Computed values

According to r2SCAN and r2SCAN+rVV10, C2H9Ag2N2S3Sb in Pc (remark: signs depend on the cell's orientation) has an ions' part of the Pockels coefficient (r11) of 3.58 pm/V, an ions' part of the Pockels coefficient (r31) of 1.69 pm/V, an ions' part of the Pockels coefficient (r53) of 0.83 pm/V, an ions' part of the Pockels coefficient (r62) of -0.41 pm/V, an ions' part of the Pockels coefficient (r13) of 1.16 pm/V and an ions' part of the Pockels coefficient (r51) of 0.36 pm/V.
According to r2SCAN + spin-orbit coupling, hole-type charge carriers in ordered ZnSn₀.₅Si₀.₅P₂ in I-4 has a Seebeck coefficient at 300 K (doping 1e+18 per cm³) of 528 μV/K, a Seebeck coefficient at 300 K (doping 1e+19 per cm³) of 336 μV/K, a Seebeck coefficient at 300 K (doping 1e+20 per cm³) of 172 μV/K and a Seebeck coefficient at 300 K (doping 1e+21 per cm³) of 52 μV/K.
According to HSE06 + spin-orbit coupling, hole-type charge carriers in Mo₂MgO₇ in P2₁/c (remark: The holes are so heavy that they may hop rather than move in bands, which the calculation assumes) has a highest power factor over relaxation time (300 K) of 5.1 ×10¹⁰ W/(m K² s), a highest power factor over relaxation time (600 K) of 5.8 ×10¹⁰ W/(m K² s) and a highest power factor over relaxation time (900 K) of 6.0 ×10¹⁰ W/(m K² s).
At the r2SCAN level, LaVO4 in P4/nbm shows a band gap at 300 K in r2SCAN of 2.29 eV. Experimentally, LaVO4 (monoclinic monazite, P21/c) has a band gap of 3.4 eV (powder, 300 K, diffuse reflectance).
According to r2SCAN and r2SCAN+rVV10, Tl2Hg2PdCl8 in C2/m has a static permittivity of 12.
At the r2SCAN level, NiSrC₂ in Amm2 (absolute temperature 300 K) shows a cubic forces at classical thermal displacements percent of harmonic of 17, a four phonon percent of heat carrying phonons scattering of 5 and a tunnelling percent of conductivity of 0.00.
According to r2SCAN, Nd2WO6 in P212121 (at 600 K) has a median free path (heat carriers) of 25 nm, a median speed (heat carriers) of 2.4 km/s and a median lifetime (heat carriers) of 7.7 ps.
According to r2SCAN, Al₂TbGe₂ in P-3m1 has a superconducting temperature at other mu star without 4f moments (0.10) of 0.13 K and a superconducting temperature at other mu star without 4f moments (0.16) of 0.00 K.